Task: estimate the SevenNet-0 (machine-learned potential) result for monoclinic Mg₃CdZn₄O₈ [Pm, no. 6] (-1.2% equibiaxial strain in (001)).
Answer: atomic volume 12.7 Å³/atom

Q: What does MACE-MPA-0+D3(BJ) (machine-learned potential) give for trigonal MoSSe [P-3m1, no. 164]?
A: The atomic volume is 19.0 Å³/atom.

Task: estimate the DFT-PBEsol result for hexagonal VNbC₂ [P-6m2, no. 187] (-1% equibiaxial strain in (0001)).
Answer: atomic volume 9.8 Å³/atom

Experiment gives CuAlO2 (P63/mmc) a volume of 9.99 Å³/atom (diffraction).
Q: What does PBE+D3(BJ)+U give for 2H delafossite CuAlO₂?
A: The atomic volume is 9.9 Å³/atom.

Q: What does rev-vdW-DF2 give for Al2B4N3P3 [P3m1]?
A: The atomic volume is 12.1 Å³/atom.

Task: estimate the PBE+D3(BJ) result for monoclinic TiSnS₂Se₂ [P2/m, no. 10].
Answer: atomic volume 21.9 Å³/atom

Q: What does DFT-PBEsol give for orthorhombic ordered Sn₀.₅Si₀.₅O₂ [Pmmm, no. 47] (at p = 5 GPa)?
A: The atomic volume is 9.9 Å³/atom.

As measured, unstrained CsHgBr3 (Pm-3m) has a volume of 38.42 Å³/atom (diffraction).
Q: What does DFT-PBEsol give for CsHgBr3 [Pm-3m] (-2% uniaxial strain along [111])?
A: The atomic volume is 34.0 Å³/atom.